Simulation summary

## rhombohedral SnTe (stannous telluride) (space group R3̄m), free-standing 2D crystal, 3-layer stack
PBEsol results
ionization energy: 4.25 eV

## tetragonal rutile tin(IV) oxide (101), t_film = 10.8 Å
PBE results
calculated smallest direct gap: 0.629 eV
measured: bulk SnO2 (tetragonal, P42/mnm): band gap = 3.6 eV

## tetragonal PdPt (100) (space group P4/nmm), t_film = 6.9 Å
LDA results
density of electronic states g(E) within roughly 0.2 eV on either side of the Fermi level: 1.920 states/eV per atom

## Co₂CrSi Heusler alloy
rSCAN results
density of electronic states g(E) within roughly 0.4 eV on either side of the Fermi level: 0.413 states/eV per atom
spin polarisation of the electronic states near the Fermi level: 99.09 %
largest local spin magnetic moment μ_spin: 2.059 μB

## Ga (space group Cmce), Pb substituting for Ga, under +2.4% of biaxial strain in the (100) plane, 25% Pb
optB86b-vdW results
density of electronic states g(E) within roughly 0.4 eV on either side of the Fermi level: 0.390 states/eV per atom

## monoclinic ordered TiSi₀.₅Ge₀.₅ (space group Pm), V_Ti⁰ (site 6 of 8), calculated in a cell of 32 atoms
PBEsol results
density of electronic states g(E) within roughly 0.4 eV on either side of the Fermi level: 0.616 states/eV per atom

## monoclinic Cs₃Mg₃Br₇Cl₂ (space group C2/m)
r2SCAN results
harmonic mean of the directional hole effective masses: 1.338 mₑ
energy of mixing ΔE_mix (reference states: CsMgCl₃ and CsMgBr₃, both in space group R3̄m): 2.766 meV/atom

## cubic Ga₄P₃N (space group P4̄3m)
WC results
remark: doubtful: it includes the strain energy of another functional's geometry
energy of mixing ΔE_mix (reference states: GaN and GaP, both in space group F4̄3m): 145.7 meV/atom

## tetragonal ordered Hf₀.₇₅Zr₀.₂₅O₂ (space group P4̄2m), V_Hf⁰ (site 1 of 2), calculated in a cell of 24 atoms
r2SCAN results
calculated widest gap in the density of states around E_F: 2.579 eV
calculated HOMO-LUMO energy gap ΔE_HL: 1.011 eV

## tetragonal NbC (columbium carbide) (space group I4/mmm), P_C, +1.6% biaxial strain in the (001) plane, 1/16 doping
PBEsol results
unit-cell edge length a: 3.196 angstrom
lattice constant c: 4.482 angstrom
average distance from the impurity site to the 6 nearest atoms: 2.423 angstrom
volumetric strain based on volume per atom: 1.305 %

## cubic MnGe (manganese monogermanide) (space group P2₁3), (001)-oriented surface, t_film = 4.8 Å
PBE results
magnetic moment per atom: 1.38 μB/atom

## ZrTiSi4 (space group F222), (110) surface, 8.6 Å film
optB88-vdW results
remark: doubtful: it includes the strain energy of another functional's geometry
surface formation energy: 2.07 J m⁻²

## wurtzite indium monophosphide (112̄0), t_film = 8.3 Å
HSE06@PBE results
calculated energy band gap: 2.11 eV
measured: InP (P63mc): band gap = 1.42 eV (nanostructure, 300 K, photoluminescence)

## InGa2PAs2 (space group P3m1), Se substituting for As (next to 1 Ga and 3 In), 25% Se
PBE+D3(BJ) results
remark: doubtful
net spin magnetisation per cell: 0.210 μB
largest local spin magnetic moment μ_spin: 0.023 μB

## hexagonal cadmium(II) telluride (112̄0) (space group P6₃mc), t_film = 4.6 Å
PBEsol+D3 results
surface formation energy: 0.39 J m⁻²

## cubic ordered Al₀.₂₅In₀.₇₅N (space group P4̄3m)
PBEsol results
empirically estimated Vickers hardness: 9.758 GPa
polycrystalline longitudinal elastic wave velocity v_l: 6.121 km s⁻¹
polycrystalline transverse sound velocity: 3.201 km s⁻¹
elastic-constant Debye temperature T_D: 441.6 K

## monoclinic Hf₂ZrTiO₈ (space group Cm), Ti_Hf⁰ (site 1 of 2), 36-atom supercell, referenced to the pure elements
SevenNet-l3i5 (machine-learned potential) results
defect formation energy: 1.61 eV

## triclinic dimagnesium diborate, Ga_Mg (site 2 of 2), Ga doping level: 12.5%
PBE+D3(BJ) results
net spin magnetisation per cell: 0.980 μB
largest local spin magnetic moment μ_spin: 0.696 μB

## WSSe (space group R3m), sheet, 4 layers
PBE+D3(BJ) results
cleavage energy: 0.67 J m⁻²

## orthorhombic InGa₂N₃ (100) (space group Cmc2₁), t_film = 9.9 Å
PW91 results
calculated smallest direct gap: 1.347 eV

## CoTi (space group Pm-3m), (110) surface, 8.3 Å film
PBEsol results
vacuum work function: 4.16 eV

## orthorhombic ordered Hf₀.₅Ti₀.₅Si₂ (space group Amm2)
WC results
remark: doubtful: it includes the strain energy of another functional's geometry
formation energy from the elements: -0.63 eV atom⁻¹

## monoclinic LiAuI₄ (space group P2₁/c), free-standing 2D crystal, number of layers: 1
r2SCAN+D3(BJ) results
formation energy from the elements: -0.68 eV atom⁻¹

## Bi₃SbTe₆, Sb_Bi⁰ (site 3 of 3) in a sheet, 20-atom supercell, referenced to the pure elements
PBEsol results
remark: doubtful: it includes the strain energy of another functional's geometry
defect formation energy: 0.33 eV

## rhombohedral ordered Sn₀.₅Ge₀.₅ (112̄0) (space group R3̄m), slab thickness 8.8 Å, H-passivated
PBE results
z_max − z_min of the non-H nuclei in the slab: 6.877 angstrom
minimum pair distance r_min (H atoms omitted): 2.511 angstrom

## monoclinic Al₂Si₂O₇ (001) (space group C2/c), t_film = 8.8 Å
PBE results
electron affinity: 2.14 eV

## ZnSiO3 (space group R32), Ga substituting for Si, 1 in 8
PBEsol+D3(BJ) results
remark: doubtful: it includes the strain energy of another functional's geometry
substitution energy: 3.64 eV

## tetragonal ordered NaBr₀.₅Cl₀.₅ (space group P4/mmm)
PBE results
B_0: 22 GPa

## orthorhombic molybdenum hemicarbide
WC results
density of electronic states g(E) within roughly 0.4 eV on either side of the Fermi level: 0.557 states/eV per atom

## KMgScN2 (space group P-4m2), neutral Mg vacancy, 40-atom cell, from the pure elements
PET-OMat-S (machine-learned potential) results
defect formation energy: 4.15 eV

## orthorhombic ordered Ge₀.₅Si₀.₅O₂ (100) (space group Pmn2₁), t_film = 7.0 Å
PBEsol results
ionization energy: 6.94 eV

## alpha-germanium(II) selenide, free-standing 2D crystal, number of layers: 1
LDA results
ionization energy: 4.38 eV
measured: GeSe (orthorhombic layered, Pnma): ionisation energy = 5.48 eV (XPS)